Simulation summary

1. orthorhombic Li2RbSb [Pmmn, No. 59]: r²SCAN+rVV10 average Rb Bader charge 0.71 e, average Li Bader charge 0.85 e, average Sb Bader charge -2.42 e
2. Rb3Sm2TmTe6 [C2/m]: r²SCAN+rVV10 density of states effective mass for electrons 1.3 m_0, effective density of states in the conduction band at 300 K 3.9e+19 cm^-3, E_CB2 − E_CB1 0.19 eV, hole effective mass mh* 0.53 m_0, density of states effective mass of holes 1.0 m_0, hole effective density of states (Nv) at 300 K 2.6e+19 cm^-3
3. trigonal AgSb4Te7 [P-3m1, No. 164]: r²SCAN+rVV10 ⟨ε2^inter⟩ (800–2500 nm) 23
4. monoclinic Sn2Au8Si [C2/m, No. 12]: DFT-r2SCAN main component Vzz of the EFG tensor at Sn 6.45 ×10²¹ V/m², asymmetry parameter of the electric field gradient at Sn 0.37, main component Vzz of the EFG tensor at Si 1.29 ×10²¹ V/m², asymmetry parameter of the electric field gradient at Si 0.81
5. rhombohedral CuPd4Sc3 [R-3m, No. 166]: DFT-r2SCAN average Sc Bader charge 1.62 e, average Pd Bader charge -1.19 e, average Cu Bader charge -0.09 e
6. monoclinic ReCdSr2O6 [C2/m, No. 12]: DFT-HSE06 calculated electronic band gap 1.39 eV
7. triclinic C18H10N4O4Zn [P-1, No. 2]: r²SCAN+rVV10 calculated lowest direct bandgap 2.58 eV
8. orthorhombic Fe5Ta [Cmmm, No. 65]: DFT-r2SCAN n(Ta 5d) per atom summed over filled states 4.1, normalized first moment of the occupied Ta 5d projected density of states about EF -3.03 eV, n(Fe 3d) per atom summed over filled states 6.8, normalized first moment of the occupied Fe 3d projected density of states about EF -2.35 eV
9. rhombohedral Pt2Ge3 [R-3c, No. 167]: DFT-r2SCAN 450 nm reflectance 51 %, 550 nm reflectance 57 %, 633 nm reflectance 56 %, 650 nm reflectance 56 %
10. hexagonal AuPdCa2As2 [P-6m2, No. 187]: DFT-r2SCAN avg. Bader vol. (Ca) 14.0 Å³, avg. Bader vol. (Pd) 24.1 Å³, avg. Bader vol. (Au) 27.0 Å³, avg. Bader vol. (As) 26.4 Å³
11. tetragonal PtNi2Ta [I-4m2, No. 119]: DFT-r2SCAN n(Ta 5d) per atom summed over filled states 4.0, normalized first moment of the occupied Ta 5d projected density of states about EF -3.51 eV, n(Ni 3d) per atom summed over filled states 8.8, normalized first moment of the occupied Ni 3d projected density of states about EF -1.97 eV, n(Pt 5d) per atom summed over filled states 8.9, normalized first moment of the occupied Pt 5d projected density of states about EF -4.46 eV
12. BaCuOsO5 [C2/c]: DFT-HSE06 calculated lowest direct bandgap 0.99 eV
13. monoclinic PuH2Br6 [C2/c, No. 15]: r²SCAN+rVV10 V/N 28.8 Å3/atom
14. orthorhombic Ti2HfC [Cmmm, No. 65]: DFT-r2SCAN σ_abs/V for a small spherical nanoparticle in water at λ = 400–700 nm 19 μm²/μm³, σ_abs/V for a small spherical nanoparticle in water at λ = 700–1350 nm 5.3 μm²/μm³
15. LiNiPO4 [Pnma]: r²SCAN+U V/N 9.8 Å3/atom; vs lab value: volume 9.81 Å³/atom (diffraction)
16. Fe3Pt5 [Cmmm]: DFT-r2SCAN iron 3d density of states at the Fermi energy per eV per iron atom 0.45, platinum 5d density of states at the Fermi energy per eV per platinum atom 0.28